With GGA-PBEsol, we obtain for trigonal Se a unit-cell edge length a of 4.015 Å and a cell parameter along the c axis of 5.130 Å. In the lab, it shows a = 4.36, c = 4.96 Å (γ).

With GGA-PBEsol, we obtain for ordered BaHf0.5Zr0.5O3 in P4/mmm a unit-cell edge length a of 5.901 Å, a cell parameter along the c axis of 4.172 Å, a mass per unit volume of 7.319 g/cc, an average nearest-neighbor distance ⟨dNN⟩ of 2.253 Å and an average distance between Ba and its 12 nearest neighbours of 2.950 Å.

With GGA-PBE, we obtain for anatase TiO2 in I41/amd a unit-cell edge length a of 3.799 Å, a cell parameter along the c axis of 9.701 Å, a mass per unit volume of 3.789 g/cc, an average nearest-neighbor distance ⟨dNN⟩ of 1.946 Å and an average distance between Ti and its 6 nearest neighbours of 1.965 Å. Measurements on it find a = 3.777, c = 9.482 Å (powder X-ray diffraction) and a density of 3.84 g/cm³ (anatase).

Calculations on Eu3Ni4In4 in I-43m with GGA-PBEsol yield a unit-cell edge length a of 7.730 Å.

With GGA-PBE, we obtain for Ti5CN4 in R-3m a unit-cell edge length a of 3.018 Å and a cell parameter along the c axis of 36.93 Å.

With GGA-PBE, we obtain for antiperovskite Sc3InN in Pm-3m a unit-cell edge length a of 4.470 Å. When Sc3InN (Pm-3m) is measured, a = 4.448 Å (cubic).

With GGA-PBEsol, we obtain for IrPtGeSi in Pmc21 a unit-cell edge length a of 3.617 Å, a b of 6.083 Å and a cell parameter along the c axis of 5.493 Å.

With r²SCAN, we obtain for LaSbTe in P4/nmm a unit-cell edge length a of 4.413 Å and a cell parameter along the c axis of 9.742 Å. In experiments on LaSbTe (P4/nmm), a = 4.44 Å.

Calculations on a substitutional As impurity at the Se site (As_{Se}) (site 2 of 3) in ordered CdSe0.75Te0.25 in Cm (substitution level 1/12) with GGA-PBEsol yield a unit-cell edge length a of 16.20 Å, a b of 4.356 Å, a cell parameter along the c axis of 7.569 Å, an average bond length at the dopant site (4 nearest neighbors) of 2.584 Å and a volume change per atom of -0.257 %.

With GGA-PBE, we obtain for ordered GaP0.8As0.2 in R3m a unit-cell edge length a of 3.927 Å, a cell parameter along the c axis of 48.09 Å, a mass per unit volume of 4.246 g/cc, an average nearest-neighbor distance ⟨dNN⟩ of 2.391 Å and a minimum atomic pair distance r_min of 2.381 Å.

Calculations on a substitutional vanadium impurity at the Ti site in ordered Hf0.5Ti0.5Cl4 in P2 (substitution level 1/4) with PBE+D3(BJ) yield a unit-cell edge length a of 6.066 Å, a b of 7.306 Å, a cell parameter along the c axis of 6.239 Å, an average bond length at the dopant site (6 nearest neighbors) of 2.341 Å and a volume change per atom of -0.466 %.

Calculations on a substitutional Ti impurity at the Fe site (Ti_{Fe}) (site 2 of 2) in LaBiFe2O6 in R3 (25% Ti doping) with GGA-PBEsol yield a unit-cell edge length a of 5.510 Å, a cell parameter along the c axis of 13.41 Å, an average bond length at the dopant site (6 nearest neighbors) of 1.957 Å and a volume change per atom of 3.843 %.

Calculations on Pb substituting for Bi in rhombohedral BiAlO3 in R3c (1 in 8) with GGA-PBEsol yield a unit-cell edge length a of 5.363 Å, a cell parameter along the c axis of 13.21 Å, an average bond length at the dopant site (6 nearest neighbors) of 2.434 Å and a volume change per atom of -0.271 %.

With GGA-PBEsol, we obtain for ordered AlP0.5Sb0.5 in R3m a unit-cell edge length a of 4.101 Å and a cell parameter along the c axis of 20.22 Å.

Calculations on Sc3Zn2InO8 in Cm with GGA-PBEsol yield a unit-cell edge length a of 17.55 Å, a b of 3.368 Å and a cell parameter along the c axis of 5.874 Å.

With r²SCAN, we obtain for Pb substituting for In (next to 1 As, 2 P and 1 Sb) in In6P4SbAs in P2 (1 in 12) a unit-cell edge length a of 6.086 Å, a b of 6.084 Å, a cell parameter along the c axis of 9.587 Å, an average bond length at the dopant site (4 nearest neighbors) of 2.786 Å and a volume change per atom of 1.852 %.

With GGA-PBE, we obtain for Al substituting for Ge in orthorhombic NiGe in Pnma (1 in 16) a unit-cell edge length a of 5.403 Å, a b of 3.461 Å, a cell parameter along the c axis of 5.858 Å, an average bond length at the dopant site (6 nearest neighbors) of 2.466 Å and a volume change per atom of -0.285 %.

Calculations on a substitutional Ge impurity at the N site (Ge_{N}) in zinc-blende InN (substitution level 1/16) with r²SCAN yield a unit-cell edge length a of 5.072 Å, an average bond length at the dopant site (4 nearest neighbors) of 2.499 Å and a volume change per atom of 4.060 %.

Calculations on a substitutional Ge impurity at the Ga site (Ge_{Ga}) (site 2 of 2) in ordered Ga0.5Al0.5As0.5Sb0.5 in Pm (12.5% Ge doping) with r²SCAN yield a unit-cell edge length a of 6.890 Å, a b of 4.170 Å, a cell parameter along the c axis of 7.252 Å, an average bond length at the dopant site (4 nearest neighbors) of 2.603 Å and a volume change per atom of 0.555 %.

With r²SCAN+D3(BJ), we obtain for trigonal Te a unit-cell edge length a of 4.465 Å and a cell parameter along the c axis of 5.940 Å. Experimentally, it has a = 4.457, c = 5.927 Å (A8 (Se type), hexagonal, 298 K).

Calculations on CaSi2 in P4332 with GGA-PBE yield a unit-cell edge length a of 6.378 Å.

With r²SCAN, we obtain for Cd2Zn4S3Te3 in Cm a unit-cell edge length a of 13.85 Å, a b of 4.183 Å, a cell parameter along the c axis of 11.81 Å, a mass per unit volume of 5.189 g/cc, an average nearest-neighbor distance ⟨dNN⟩ of 2.462 Å and a ∠(a, c) of the conventional cell of 115.5 deg.

Calculations on a substitutional Fe impurity at the Pt site (Fe_{Pt}) (next to 3 Se and 3 Te) in ordered PtSe1.5Te0.5 in P3m1 (25% Fe doping) with rev-vdW-DF2 yield a unit-cell edge length a of 3.600 Å, a cell parameter along the c axis of 11.59 Å, an average bond length at the dopant site (6 nearest neighbors) of 2.549 Å and a volume change per atom of -1.702 %.

With GGA-PBEsol, we obtain for a substitutional In impurity at the Sn site (In_{Sn}) (site 1 of 2) in SnGeSiN4 in Pm (substitution level 1/4) a unit-cell edge length a of 8.002 Å, a b of 3.113 Å, a cell parameter along the c axis of 8.056 Å, an average bond length at the dopant site (4 nearest neighbors) of 2.063 Å and a volume change per atom of -0.208 %.

Calculations on ordered HfMoSe2.5Te1.5 in P3m1 with rev-vdW-DF2 yield a unit-cell edge length a of 3.523 Å and a cell parameter along the c axis of 27.00 Å.

With rev-vdW-DF2, we obtain for a substitutional Sb impurity at the Sn site (Sb_{Sn}) in ordered Sn0.5Ge0.5Se in Pmc21 (doped with 25% antimony, biaxially strained by -0.5% in the ordered crystal's own (001) plane) a unit-cell edge length a of 4.012 Å, a b of 4.424 Å, a cell parameter along the c axis of 11.33 Å, an average bond length at the dopant site (3 nearest neighbors) of 2.884 Å and a volume change per atom of -0.263 %.

Calculations on ZrTaSnSe6 in P3m1 with r²SCAN+D3(BJ) yield a unit-cell edge length a of 3.702 Å and a cell parameter along the c axis of 18.61 Å.

With GGA-PBEsol, we obtain for a substitutional Ta impurity at the W site (Ta_{W}) in NbW2CN2 in P-6m2 (1 in every 8, with -2.4% equibiaxial strain parallel to (0001) in the ordered crystal's frame) a unit-cell edge length a of 2.829 Å, a cell parameter along the c axis of 8.618 Å, an average bond length at the dopant site (6 nearest neighbors) of 2.180 Å and a volume change per atom of 0.007 %.

Calculations on SiGe5C6 in P31m with GGA-PBEsol yield a unit-cell edge length a of 5.517 Å, a cell parameter along the c axis of 5.492 Å, a mass per unit volume of 5.314 g/cc, an average nearest-neighbor distance ⟨dNN⟩ of 1.783 Å and a minimum atomic pair distance r_min of 1.585 Å.

With GGA-PBEsol, we obtain for Ge substituting for In (site 1 of 3) in In3AlO6 in R3 (1 in 12) a unit-cell edge length a of 5.334 Å, a cell parameter along the c axis of 13.99 Å, an average bond length at the dopant site (6 nearest neighbors) of 1.992 Å and a volume change per atom of -0.628 %.

With rev-vdW-DF2, we obtain for Sn3PtSe8 in P-3m1 a unit-cell edge length a of 3.847 Å and a cell parameter along the c axis of 23.10 Å.

With GGA-PBEsol, we obtain for ordered In0.75Ga0.25N in P-43m a unit-cell edge length a of 4.857 Å.